Q: What does DSH give for BaZrAsPO8 (Cm) (-2.4% isotropic strain within the (001) plane)?
A: The calculated smallest direct gap is 8.333 eV.

Q: What does DFT-HSE06 give for TiGe2C3 (P63mc)?
A: The calculated smallest direct gap is 2.497 eV.

Task: estimate the DFT-HSE06 result for ZrMnCoGe (F-43m).
Answer: calculated smallest direct gap 1.606 eV

Task: estimate the DFT-r2SCAN result for GaAl4P5 (I-4) (on the lattice of GaAl4As5).
Answer: calculated smallest direct gap 2.529 eV

Q: What does sX-LDA give for SnHgSe2 (P63mc)?
A: The calculated smallest direct gap is 0.673 eV and the hole mass (harmonic mean over directions) is 0.413 m_e.

Q: What does DFT-HSE06 give for YSH (P63/mmc)?
A: The calculated smallest direct gap is 2.901 eV.

Q: What does DFT-HSE06 give for InGaAlN3 (Pmm2)?
A: The calculated smallest direct gap is 2.376 eV.

Task: estimate the B1WC result for orthorhombic Cd2SnO4 (under +2.4% shear between [001] and [010]).
Answer: calculated smallest direct gap 1.880 eV

Q: What does DFT-HSE06 give for InPS4 (I-4) (uniaxially strained by +1.5% along [001])?
A: The calculated smallest direct gap is 3.651 eV.
Experiment gives unstrained InPS4 (I-4) a band gap of 3.44 eV.

Task: estimate the DSH result for Cd2InGa3O8 (R-3m).
Answer: calculated smallest direct gap 4.167 eV

Task: estimate the PBEsol+D3(BJ)+SOC result for RbCsMgBrCl3 (I4mm) (+3% isotropic strain within the (001) plane).
Answer: calculated smallest direct gap 4.544 eV

Task: estimate the HISS result for WSTe (R3m) (-1% isotropic strain within the (0001) plane).
Answer: calculated smallest direct gap 2.257 eV